{"compound": "TaZrC2", "space_group": "R-3m", "system": "(10-10) surface, film thickness 3.7 Å", "method": "DFT-PBE", "mean distance to the nearest neighbour [Å]": 2.134, "distance between the film's outermost nuclei [Å]": 2.442, "shortest distance between two atoms [Å]": 2.068}
{"compound": "δ-TiH2", "system": "(111) surface, film thickness 7.7 Å", "method": "DFT-PBE", "surface energy [J/m²]": 1.3}
{"compound": "rock-salt InN", "space_group": "Fm-3m", "system": "(001) surface, film thickness 9.4 Å", "method": "RPBE", "surface energy [J/m²]": 0.7}
{"compound": "K2NiO2", "space_group": "I4/mmm", "system": "P substituting for O, under -1% of biaxial strain in the (001) plane, 1 in 10", "method": "PW91", "remark": "doubtful: it includes the strain energy of another functional's geometry", "substitution energy [eV]": 4.3}
{"compound": "SrCaCd4Sb4", "space_group": "C2/m", "system": "(010) surface, 4.7 Å film", "method": "AM05", "electron affinity [eV]": 2.9}
{"compound": "TaMoN2", "space_group": "P3m1", "method": "DFT-PBEsol", "volume [Å³ per atom]": 12}
{"compound": "fluorite-type CoSi2", "space_group": "Fm-3m", "system": "(111) surface, film thickness 9.2 Å", "method": "DFT-PBEsol", "surface energy [J/m²]": 1.8}
{"compound": "NbN", "space_group": "Amm2", "system": "neutral N-site vacancy (VN), -0.75% biaxial (11-20) strain, 32-atom supercell, Nb-rich conditions", "method": "SevenNet-l3i5 (machine-learned potential)", "formation energy [eV]": 1.3}
{"compound": "GaAl3B2N6", "space_group": "Cm", "system": "neutral B vacancy (site 2 of 2), 36-atom cell", "method": "LAK", "calculated widest gap near the Fermi level [eV]": 3.914, "calculated gap between filled and empty levels [eV]": 0.000}
{"compound": "Ti2SrBaO6", "space_group": "Imm2", "method": "DFT-PBE", "density [g/cm³]": 5.351, "mean distance to the nearest neighbour [Å]": 2.061, "lattice constant a [Å]": 5.694, "lattice constant b [Å]": 7.924, "lattice constant c [Å]": 5.732, "mean distance from Ba to its 12 nearest neighbours [Å]": 2.840}
{"compound": "In2TeSe", "space_group": "R3m", "method": "optB86b-vdW", "remark": "doubtful: the gap is so narrow that the bands may be crossed or inverted", "calculated band gap [eV]": 0.0}
{"compound": "CsCl-type ZrRu", "system": "(110) surface, film thickness 11.4 Å", "method": "DFT-PBE", "calculated band gap [eV]": 0.0}
{"compound": "MoWTa2S8", "space_group": "P1", "system": "Cl replacing S (ClS) (site 2 of 8), substituted fraction x = 1/16", "method": "PBE+D3(BJ)", "lattice constant a [Å]": 3.226, "lattice constant b [Å]": 5.600, "lattice constant c [Å]": 12.42, "mean distance from the doped site to its 3 nearest neighbours [Å]": 2.500, "change in volume per atom [%]": 0.004}
{"compound": "AgReO4", "space_group": "I41/a", "expt.": "formation enthalpy = -176 kcal/mol, or -1.27 eV/atom (298 K)", "method": "DFT-PBEsol", "formation energy [eV per atom]": -1.2}
{"compound": "MoWNbC3", "space_group": "P3m1", "system": "N replacing C (NC) (next to 3 Mo and 3 Nb), substituted fraction x = 1/12", "method": "DFT-PBE", "density of states within about 0.4 eV of the Fermi level [states/eV per atom]": 0.333}
{"compound": "CdSnAsP", "space_group": "Cc", "method": "mBJ", "hole mass (harmonic mean over directions) [m_e]": 0.165}
{"compound": "BiSbSeTe2", "space_group": "C2/m", "system": "2D slab, number of layers: 3", "method": "PBE0@PBE", "calculated band gap [eV]": 0.9}
{"compound": "Ag5ZnSb2", "space_group": "Cm", "system": "near configuration", "method": "DFT-PBEsol", "density of states within about 0.4 eV of the Fermi level [states/eV per atom]": 0.297}
{"compound": "NbSSe", "space_group": "P-3m1", "system": "As replacing Se (AsSe), substituted fraction x = 1/8", "method": "PBE+D3(BJ)", "lattice constant a [Å]": 3.361, "lattice constant c [Å]": 12.12, "mean distance from the doped site to its 3 nearest neighbours [Å]": 2.634, "change in volume per atom [%]": -0.663}
{"compound": "hexagonal close-packed Pt", "method": "WC", "density of states within about 0.2 eV of the Fermi level [states/eV per atom]": 1.952, "mean Fermi velocity [10⁵ m/s]": 3.648}
{"compound": "wurtzite MgSe", "expt.": "MgSe (Fm-3m): bulk modulus = 62.8 GPa (powder, energy-dispersive X-ray diffraction under pressure)", "method": "DFT-PBEsol", "bulk modulus [GPa]": 48}
{"compound": "W5Ti", "space_group": "Cmmm", "system": "(010) surface, film thickness 13.5 Å", "method": "DFT-PBE", "mean distance to the nearest neighbour [Å]": 2.705, "distance between the film's outermost nuclei [Å]": 11.17, "shortest distance between two atoms [Å]": 2.667}
{"compound": "VZr", "space_group": "Pm-3m", "method": "DFT-PBEsol", "net magnetic moment [μB per atom]": 1.1}
{"compound": "IrCoGeSi", "space_group": "P21", "system": "(100) surface, 4.7 Å film", "method": "revPBE", "work function [eV]": 4.6}